Within GFN1-xTB (tight binding), 4H-Cu is found to have a cell volume per atom of 14.0 Å³/atom. In experiments on Cu (Fm-3m), the volume is 11.81 Å³/atom (diffraction).
Within OFR2, Mo<sub>2</sub>C (space group P-3m1) is found to have a cell volume per atom of 12.4 Å³/atom.
Mg<sub>2</sub>ZnO<sub>3</sub> (space group I4/mmm) (-2.4% [110] uniaxial strain) was studied in r2SCAN meta-GGA, where its lattice thermal conductivity at 300 K, averaged over x, y and z equals 22.79 W/m·K, its κ<sub>L</sub> perpendicular to c at 300 K equals 26.44 W/m·K and its directionally averaged lattice thermal conductivity at 300 K without isotope scattering equals 23.64 W/m·K.
Within PET-OMat-S (machine-learned potential), Al<sub>6</sub>MoWCo<sub>4</sub> (space group I4/mmm) is found to have a K<sub>0</sub> of 182 GPa.
Within r²SCAN+D3(BJ), ZnAl<sub>2</sub>O<sub>4</sub> spinel is found to have a frequency of the lowest Γ-point optical mode (negative values denote imaginary frequencies) of 195.1 cm⁻¹, an average electronic part of the relative permittivity of 3.215, a mean long-wavelength refractive index of 1.793 and a birefringence n<sub>∥</sub> − n<sub>⊥</sub> relative to the optic axis of 0.000. When it is measured, the refractive index is 1.8 (gahnite, at 589 nm, approximate value).
Within DFT (PBEsol), SrCdAg<sub>5</sub> (space group I-4m2) is found to have a polycrystalline shear modulus in the Voigt-Reuss-Hill approximation of 23.73 GPa, an E<sub>Hill</sub> of 64.63 GPa, a c<sub>11</sub> of 106.0 GPa, a c<sub>12</sub> of 75.10 GPa, a c<sub>13</sub> of 49.98 GPa and a c<sub>33</sub> of 140.7 GPa.
Within r²SCAN+D3(BJ), bcc SF6 (space group Im-3m) (at 4 GPa) (remark: doubtful: two programs disagree under rVV10) is found to have a cell volume per atom of 11.6 Å³/atom. In experiments on SF6 (C2/m) at ambient pressure, the volume is 12.64 Å³/atom (diffraction).
Within PET-OMAD-S (machine-learned potential), MgCd2Sn (space group P4/mmm) is found to have a c<sub>44</sub> of 13.73 GPa, a VRH Poisson's ratio of 0.385, a longitudinal sound velocity v<sub>l</sub> (polycrystalline) of 3.238 km/s, a polycrystalline transverse sound velocity of 1.401 km/s and a Debye temperature Θ<sub>D</sub> from the average sound velocity of 168.4 K.
Within MACE-MPA-0 (machine-learned potential), HfIr<sub>2</sub>Ga (space group I4/mmm) (remark: without LO-TO splitting) is found to have a highest Γ-point phonon frequency of 181 cm⁻¹.
BaTa<sub>2</sub>O<sub>6</sub> (space group P-31m) (+3% equibiaxial strain in (11-20), other strain components zero) was studied in r2SCAN meta-GGA, where its computed smallest direct gap equals 4.755 eV. Experiment gives unstrained BaTa2O6 (tetragonal, P4/mbm) a band gap of 3.8 eV.
BAl<sub>2</sub>PAs<sub>2</sub> (space group I-4m2) was studied in DFT (PBEsol), where its computed E<sub>g</sub> equals 0.64 eV.
Within vdW-DF-C09, Hf2CrN3 (space group Immm) is found to have a D(E) averaged from about 0.2 eV below to about 0.2 eV above E<sub>F</sub> of 0.297 states/eV per atom, a spin polarization around the Fermi energy of -23.73 % and a highest spin moment of any atom of 2.325 μ_B.